First-principles data

Q: What does HSE03 give for Ca₂Rh₃P (space group R3̄m)?
A: The near-Fermi-level density of states (DOS, window half-width ≈ 0.4 eV) is 0.383 states/eV per atom.

Q: What does PET-MAD-S 1.6 (machine-learned potential) give for a neutral missing C atom (next to 6 W) in TaWC (space group P3̄m1) (48-atom cell, μ_i = μ_i(pure element))?
A: The formation enthalpy is 0.8 eV.

Task: estimate the OFR2 result for neutral N in an interstitial position in Ti₄P₃ (space group I4̄3d) (28-atom host supercell, P-rich regime) (remark: doubtful: it includes the strain energy of another functional's geometry).
Answer: formation enthalpy 0.8 eV

Q: What does DFT (PBEsol) give for Sr₁₀Si₁₀O (space group C2/m)?
A: The near-Fermi-level density of states (DOS, window half-width ≈ 0.4 eV) is 0.328 states/eV per atom.

Q: What does WC give for ordered Mg₀.₅Hg₀.₅Te(100) surface (space group Pmn2₁) (t_film = 11.5 Å) (remark: doubtful: it includes the strain energy of another functional's geometry)?
A: The surface energy per unit area is 0.3 J/m2.

Q: What does DFT (LDA) give for Ga on the Ge site in Mg₂AgGeTe₄ (space group I4̄2m) (1 of 5 replaced)?
A: The near-Fermi-level density of states (DOS, window half-width ≈ 0.4 eV) is 0.249 states/eV per atom.

Task: estimate the r2SCAN+D3(BJ) result for an atomically thin sheet of PbZnSeTe (space group P3m1) (3-layer stack) (remark: doubtful).
Answer: ionization potential (IP) 5.2 eV

Q: What does HSE06+D3 give for an atomically thin sheet of ZrS₂I₂ (space group C2/m) (2-layer stack)?
A: The ionization potential (IP) is 6.7 eV.

Task: estimate the DFT (r2SCAN) result for MoNi₄Pd₂Zn (space group P4̄m2).
Answer: mass density 10.13 g cm⁻³, average nearest-neighbor distance 2.578 Å, average distance between Pd and its 12 nearest neighbours 2.604 Å and average distance between Ni and its 12 nearest neighbours 2.604 Å

Q: What does WC give for Te on the Cl site in Cs₄HClBr₂ (space group P2/m) (1 of 4 replaced) (remark: doubtful: it includes the strain energy of another functional's geometry)?
A: The substitutional energy is 3.9 eV.

Task: estimate the DFT (PBEsol) result for a neutral Pd-on-Mg antisite in MgZrPdCu (space group F-43m) (32-atom cell, from the pure elements).
Answer: formation enthalpy 0.0 eV

Q: What does rev-vdW-DF2 give for Ag on the Au site in Pd₂Au₃In₃ (space group P31m) (1 of 9 replaced)?
A: The near-Fermi-level density of states (DOS, window half-width ≈ 0.4 eV) is 0.248 states/eV per atom.

Task: estimate the DFT (PBEsol) result for Ca₃STe₂(101̄0) surface (space group P6₃/mmc) (t_film = 11.0 Å) (remark: doubtful: the cells may differ in a second way, such as a distortion that only some of them made, so their differences needn't come from the stated change).
Answer: EA 3.7 eV

Task: estimate the DFT (PBEsol) result for Sr₄In₂Au₆Sn₃Ge₅ (space group Fmm2).
Answer: calculated band gap 0.0 eV

Task: estimate the DFT (PBEsol) result for the (110) surface of Ti2Ni3Si4 (space group Cmce) (4.7 Å film).
Answer: work function 4.8 eV

Task: estimate the PET-OMat-S (machine-learned potential) result for HgMgZn₂Te₄ (space group Pm).
Answer: E_f -0.5 eV per atom

Q: What does optB88-vdW give for InMnF₃ (space group Ama2) (remark: not the ground state)?
A: The largest local magnetic moment (spin contribution) is 4.587 μB.

Task: estimate the hybrid DFT (HSE06) result for Sr₂Ir₂CuSi₃ (space group Amm2) (remark: doubtful: it includes the strain energy of another functional's geometry).
Answer: E_f -0.7 eV per atom

Task: estimate the hybrid DFT (HSE06) result for MnAu₂Sn₆(100) surface (space group Immm) (t_film = 9.0 Å) (remark: doubtful: it includes the strain energy of another functional's geometry).
Answer: surface energy per unit area 0.6 J/m2

Task: estimate the hybrid DFT (HSE06) result for a film, in (100) orientation, of Rb₂AuCuTe₂ (~8 Å thick, indexed on the ordered crystal's axes, outermost Rb replaced by Tl).
Answer: ionization potential (IP) 5.2 eV

Task: estimate the r2SCAN+rVV10 result for AuCoS₂(010) surface (space group P2/c) (t_film = 16.6 Å).
Answer: surface energy per unit area 0.9 J/m2

Q: What does rVV10 give for ordered GaTe₀.₅Se₀.₅ (space group Pnma) (remark: doubtful: the gap is so narrow that the bands may be crossed or inverted)?
A: The calculated direct band gap is 0.127 eV.
In experiments on GaTe0.5Se0.5 (alloy, monoclinic, C2/m), the band gap is 1.8 eV (nanostructure, photoluminescence).

Q: What does DFT (PBEsol) give for LiCeCu₂P₂(112̄0) surface (space group P3̄m1) (t_film = 4.0 Å)?
A: The surface energy per unit area is 1.2 J/m2.

Task: estimate the DFT (LDA) result for KTiPSe₅(001) surface (space group C2/m) (t_film = 13.1 Å).
Answer: EA 4.7 eV

Q: What does HISS give for Sc₄FeCo₃(100) surface (space group I4/mmm) (t_film = 4.3 Å)?
A: The calculated band gap is 0.0 eV.

Q: What does DFT (PBEsol) give for CaLa₂Pd (space group Pnma)?
A: The bulk modulus B_0 is 36 GPa.

Q: What does r2SCAN+SOC give for La on the Ca site (next to 8 Ag) in Ca₃Ag₂Ga (space group P4/mmm) (16.7% La doping)?
A: The near-Fermi-level density of states (DOS, window half-width ≈ 0.4 eV) is 0.606 states/eV per atom.

Task: estimate the optB88-vdW result for A15 V₃Pt (space group Pm3̄n).
Answer: near-Fermi-level density of states (DOS, window half-width ≈ 0.4 eV) 1.276 states/eV per atom

Task: estimate the HSEsol result for the (111) surface of Nb (space group Fd-3m) (15.4 Å film) (remark: doubtful: it includes the strain energy of another functional's geometry).
Answer: surface energy per unit area 2.7 J/m2
Experimentally, Nb (Im-3m) has a mean surface energy of 2.21 J/m² (at melting point, in vacuum, zero creep).

Q: What does SevenNet-0 (machine-learned potential) give for Na₂ThAg₂Se₄(001) surface (space group C2/m) (t_film = 13.9 Å)?
A: The surface energy per unit area is 0.1 J/m2.

Task: estimate the mBJ result for Al₂TaNbO₈ (space group P2) (remark: doubtful).
Answer: orientationally averaged effective hole mass (harmonic average) 2.005 m_e

Q: What does hybrid DFT (HSE06) give for a neutral Sc-on-Cu antisite defect in Sc₄IrNiCu₂ (space group R3̄m) (32-atom cell, μ_i = μ_i(pure element)) (remark: doubtful: it includes the strain energy of another functional's geometry)?
A: The formation enthalpy is 1.6 eV.